{"formula": "ZrTaW2Si8", "sg": "C222", "case": "-2% uniaxial strain along [100]", "xc": "PET-OMat-S (machine-learned potential)", "volume per atom [Å³/atom]": 14.4}
{"formula": "In3PAsSb", "sg": "No. 8", "case": "uniaxially strained by -1.5% along [100]", "xc": "SevenNet-0 (machine-learned potential)", "volume per atom [Å³/atom]": 30.4}
{"formula": "HfNb3O8", "sg": "No. 121", "xc": "DFT (PBE)", "volume per atom [Å³/atom]": 10.9}
{"formula": "Mn3TeO6", "sg": "No. 148", "case": "-2.25% isotropic strain within the (11-20) plane", "xc": "DFT (PBEsol)", "remark": "not the ground state", "volume per atom [Å³/atom]": 11.8, "observed": "unstrained Mn3TeO6 (R-3): volume = 12.11 Å³/atom (293 K, diffraction)"}
{"formula": "Co2P", "sg": "No. 225", "xc": "DFT (r2SCAN)", "volume per atom [Å³/atom]": 11.1, "observed": "Co2P (Pnma): volume = 10.92 Å³/atom (diffraction)"}
{"formula": "In6As3SbP2", "sg": "P31m", "case": "-3% uniaxial strain along [0001]", "xc": "DFT (PBEsol)", "volume per atom [Å³/atom]": 27.7}
{"formula": "ScAlO3", "sg": "No. 161", "case": "uniaxially strained by -2.4% along [0001]", "xc": "RPBE", "volume per atom [Å³/atom]": 10.0, "observed": "unstrained ScAlO3 (Pnma): volume = 9.30 Å³/atom (293 K, diffraction)"}
{"formula": "LaCuGa3", "sg": "No. 119", "xc": "PET-MAD-S 1.6 (machine-learned potential)", "volume per atom [Å³/atom]": 18.9, "observed": "LaCuGa3 (I4mm): volume = 19.17 Å³/atom (293 K, diffraction)"}
{"formula": "2H-InAs", "xc": "CHGNet 0.3.0 (machine-learned potential)", "volume per atom [Å³/atom]": 29.7, "observed": "InAs (F-43m): volume = 27.79 Å³/atom (diffraction)"}
{"formula": "Ga2Al2P3As", "sg": "Amm2", "case": "-2.4% uniaxial strain along [010]", "xc": "DFT (PBE)", "volume per atom [Å³/atom]": 21.2}
{"formula": "Co2OTe", "sg": "P21/m", "xc": "DFT (PBE)", "volume per atom [Å³/atom]": 14.0}
{"formula": "W2C", "sg": "No. 60", "case": "-2.4% isotropic strain within the (001) plane", "xc": "DFT (r2SCAN)", "volume per atom [Å³/atom]": 12.1}
{"formula": "Sb2RuCoO6", "sg": "P4mm", "case": "at 1 GPa", "xc": "DFT (LDA)", "remark": "doubtful: it relaxed to a cell whose proportions differ from the given one's by over 8%", "volume per atom [Å³/atom]": 11.3}
{"formula": "LiAuTa2O6", "sg": "No. 146", "xc": "DFT (PBEsol)", "volume per atom [Å³/atom]": 11.4}
{"formula": "MgF2", "sg": "No. 74", "case": "initial symmetry C2/m", "xc": "revPBE+D3(BJ)", "volume per atom [Å³/atom]": 19.6, "observed": "MgF2 (P42/mnm): volume = 10.88 Å³/atom (diffraction)"}
{"formula": "InGaAlAs3", "sg": "No. 156", "xc": "SevenNet-0 (machine-learned potential)", "volume per atom [Å³/atom]": 25.6}
{"formula": "B-Ta2O5", "sg": "No. 15", "xc": "PET-MAD-S 1.6 (machine-learned potential)", "volume per atom [Å³/atom]": 11.9, "observed": "Ta2O5 (Pmmm): volume = 12.73 Å³/atom (diffraction)"}
{"formula": "ordered Ga0.5Al0.5N", "sg": "No. 166", "case": "-2% isotropic strain within the (0001) plane", "xc": "DFT (LDA)", "volume per atom [Å³/atom]": 8.4}
{"formula": "BaNaAgSnSe4", "sg": "No. 5", "xc": "r2SCAN+D3(BJ)", "volume per atom [Å³/atom]": 28.5}
{"formula": "ordered WS1.75Se0.25", "sg": "No. 156", "xc": "GFN1-xTB (tight binding)", "volume per atom [Å³/atom]": 17.3}
{"formula": "TiTa", "sg": "No. 187", "xc": "PET-OMAD-S (machine-learned potential)", "volume per atom [Å³/atom]": 17.4}
{"formula": "La2VFeO6", "sg": "P21/c", "xc": "PBE+U", "volume per atom [Å³/atom]": 12.6}
{"formula": "Pb2TiSnO6", "sg": "P4/mmm", "case": "at 8 GPa", "xc": "MACE-MPA-0+D3(BJ) (machine-learned potential)", "volume per atom [Å³/atom]": 12.5}
{"formula": "NbPtSi2", "sg": "No. 123", "xc": "PET-OMat-S (machine-learned potential)", "volume per atom [Å³/atom]": 14.8}
{"formula": "In4GaAlP6", "sg": "Pm", "case": "+1.5% uniaxial strain along [100]", "xc": "DFT (PBE)", "volume per atom [Å³/atom]": 24.6}
{"formula": "Ti4VCN4", "sg": "No. 71", "xc": "GFN1-xTB (tight binding)", "volume per atom [Å³/atom]": 8.7}
{"formula": "MgN2", "sg": "No. 139", "xc": "PET-MAD-S 1.6 (machine-learned potential)", "volume per atom [Å³/atom]": 9.9}
{"formula": "BaSrNiWO6", "sg": "No. 216", "xc": "DFT (r2SCAN)", "volume per atom [Å³/atom]": 12.7}
{"formula": "HgGa2S4", "sg": "No. 40", "xc": "DFT (PBEsol)", "volume per atom [Å³/atom]": 22.6, "observed": "HgGa2S4 (I-4): volume = 22.21 Å³/atom (diffraction)"}
{"formula": "YScAlN3", "sg": "P3m1", "case": "-0.8% biaxial strain in the (10-10) plane", "xc": "DFT (PBEsol)", "volume per atom [Å³/atom]": 11.1}
{"formula": "LuOs3B2", "sg": "No. 191", "case": "-1.6% isotropic strain within the (10-10) plane", "xc": "PET-MAD-S 1.6 (machine-learned potential)", "volume per atom [Å³/atom]": 12.9, "observed": "unstrained LuOs3B2 (P6/mmm): volume = 13.16 Å³/atom (diffraction)"}
{"formula": "BiOCl", "sg": "Pnma", "xc": "PET-OMAD-S+D3(BJ) (machine-learned potential)", "volume per atom [Å³/atom]": 18.3, "observed": "BiOCl (P4/nmm): volume = 18.49 Å³/atom (293 K, diffraction)"}